| formula | symmetry | theory | volume [Å³/atom] | expt. |
|---|---|---|---|---|
| Y$_{2}$C$_{3}$Te | C2/m, No. 12 | r2SCAN+rVV10 | 19.3 | - |
| NaCu$_{2}$O$_{4}$ | I4$_{1}$/a, No. 88 | r2SCAN+U+rVV10 | 10.9 | - |
| Sc$_{4}$BiSb$_{3}$ | Pm$\bar{3}$m, No. 221 | r2SCAN meta-GGA | 25.9 | - |
| Ba5LaTh25P32 | P2/m | DFT (PBEsol) | 26.4 | - |
| Sc$_{2}$Ga$_{5}$Te$_{2}$ | I4/mmm, No. 139 | r2SCAN meta-GGA | 21.2 | - |
| KTlLa4O4Te3 | Cmmm | r2SCAN meta-GGA | 25.2 | - |
| Cs2ZnHf5N8 | P2/m | r2SCAN meta-GGA | 14.2 | - |
| Ba$_{2}$TiO$_{3}$(O$_{2}$) | P2$_{1}$2$_{1}$2$_{1}$, No. 19 | r2SCAN meta-GGA | 15.9 | - |
| CsPtGa$_{4}$Sn$_{2}$ | P4/mmm, No. 123 | r2SCAN+rVV10 | 23.4 | - |
| Zr$_{2}$Cu$_{2}$GeSi | I4mm, No. 107 | r2SCAN meta-GGA | 15.9 | - |
| FeSi$_{7}$H$_{6}$ | P$\bar{4}$3m, No. 215 | r2SCAN meta-GGA | 11.8 | - |
| BaMg(PO$_{4}$)F | P2$_{1}$/c, No. 14 | r2SCAN meta-GGA | 15.1 | - |
| TlGaO$_{2}$(OH)$_{2}$ | P2$_{1}$/m, No. 11 | HSE06+D3 | 9.6 | - |
| Na$_{2}$NbF$_{6}$ | P$\bar{3}$1m, No. 162 | r2SCAN meta-GGA | 13.4 | Na2NbF6 (P42/mnm): volume = 14.51 Å³/atom (diffraction) |
| Mn$_{2}$FeCo$_{3}$Si$_{2}$ | Pn$\bar{3}$m, No. 224 | r2SCAN meta-GGA | 10.8 | - |
| Mg$_{2}$NiHg | Fm$\bar{3}$m, No. 225 | HSE06 hybrid DFT | 16.9 | - |